Computed values

Q: What does PBEsol give for C (Fd-3m)?
A: The B_0 is 451 GPa.
When C (Fd-3m) is measured, the bulk modulus is 442 GPa (diamond, ultrasonic measurement).